Simulation summary

Compound; Symmetry; Case; Theory; V/N [A^3/atom]; experiment
1T-HfSe2; P-3m1, no. 164; -1.6% uniaxial strain parallel to [11-20]; rev-vdW-DF2; 24.6; -
Hf3C2N; I4/mmm, no. 139; -; DFT (PBEsol); 11.9; -
AlV5; Cmmm, no. 65; under 10 GPa; PET-OMat-S (machine-learned potential); 13.0; -
Mg2Si; Fm-3m; +1% uniaxial strain along [111]; DFT (PBEsol); 21.2; unstrained Mg2Si (Fm-3m): volume 21.22 Å³/atom (diffraction)
ZnIrBa2N; P4/mmm, no. 123; -; DFT-LDA; 23.8; -
CdCs2Te2; Ibam, no. 72; -; PET-MAD-S 1.6 (machine-learned potential); 45.9; -
PtTi2S4Se2; P3m1, no. 156; -; rVV10; 20.7; -
Cd3Ca2SrSe6; C2, no. 5; -; MS-B86bl; 26.2; -